Simulation summary

O5 Sb2 (space group Cmmm) by PBEsol → V/N 14 Å^3/atom [experiment: O5 Sb2 (C2/c): volume = 11.37 Å³/atom (diffraction)]
Ag1 Cd1 Cs1 S2 (space group I-4m2) by RS-DDH → absorption edge at α = 10 μm⁻¹ 3.443 eV, spectral reflectance at 589 nm 16.52 %, index of refraction n for 589 nm light 2.369, absorption index k at 589 nm 0.001, index of refraction n for 193 nm light 2.416, absorption index k at 193 nm 1.107